Simulation summary

compound & symmetry & system & functional & remark & highest zone-center phonon [cm-1] & observed \\
\hline
Cd$_2$PI & P3m1 & biaxial ε$_∥$ = -2.4%, (0001) plane & DFT (LDA) & without LO-TO splitting & 320 & - \\
TaWSi$_4$ & Cmmm & [001] axis strained by -2.25%, remaining dimensions unchanged & PET-MAD-S 1.6 (machine-learned potential) & without LO-TO splitting & 396 & - \\
rock-salt titanium(III) nitride & Fm$\bar{3}$m & applied [001]–[110] shear of +3% & PET-MAD-S 1.6 (machine-learned potential) & without LO-TO splitting & 538 & - \\
Ba$_2$SrO$_3$ & P$\bar{3}$m1 & - & SevenNet-l3i5 (machine-learned potential) & without LO-TO splitting & 378 & - \\
Rb$_2$ClBr & P4/mmm & - & DFT-PBE & without LO-TO splitting & 120 & - \\
caesium silver bismuth bromide (Cs$_2$AgBiBr$_6$) & Fm$\bar{3}$m & - & DFT-PBEsol & without LO-TO splitting & 175 & highest zone-centre phonon 177.3 cm⁻¹ (single crystal, multi-wavelength Raman spectroscopy) \\
AlGaNP & Pm & applied [001]–[100] shear of +2.25% & DFT-PBE & without LO-TO splitting & 656 & - \\
La$_2$MnVO$_6$ & P4/mmm & - & MACE-MPA-0 (machine-learned potential) & without LO-TO splitting & 575 & - \\
diamond (carbon) & - & +2% biaxial (001) strain at constant perpendicular cell length & DFT-PBEsol & without LO-TO splitting & 1265 & unstrained C (diamond, Fd-3m): highest zone-centre phonon 1332 cm⁻¹ (single crystal, Raman) \\
Sn$_4$Ge$_9$C$_3$ & P3m1 & - & DFT-r2SCAN & without LO-TO splitting & 626 & - \\
Mg$_7$Zr & Fm$\bar{3}$m & - & MACE-MPA-0 (machine-learned potential) & without LO-TO splitting & 235 & - \\
Cs$_3$Rb$_5$O$_4$ & R3m & - & SevenNet-0 (machine-learned potential) & doubtful: it relaxed to a cell whose proportions differ from the given one's by over 8%; without LO-TO splitting & 255 & - \\
hexagonal-diamond germanium & - & - & DFT-PBEsol & without LO-TO splitting & 288 & highest zone-centre phonon 299 cm⁻¹ (4-layer polytype, powder, Raman) \\
ZrS2 & Pca21 & -1.5% uniaxial strain along [100] & DFT-PBEsol & without LO-TO splitting & 383 & unstrained ZrS2 (P-3m1): highest zone-centre phonon 335 cm⁻¹ (Raman at room temperature) \\
SbGaSeTe$_2$ & R3m & - & DFT (LDA) & without LO-TO splitting & 188 & - \\
LiBeAs & P4/nmm & +1% uniaxial strain parallel to [100] & DFT (LDA) & without LO-TO splitting & 568 & - \\